DFT results

| Formula | measured | Functional | Volume [Å³/atom] |
|---|---|---|---|
| t-HfO₂ | HfO2 (P21/c): volume 11.53 Å³/atom (diffraction) | r²SCAN | 10.9 |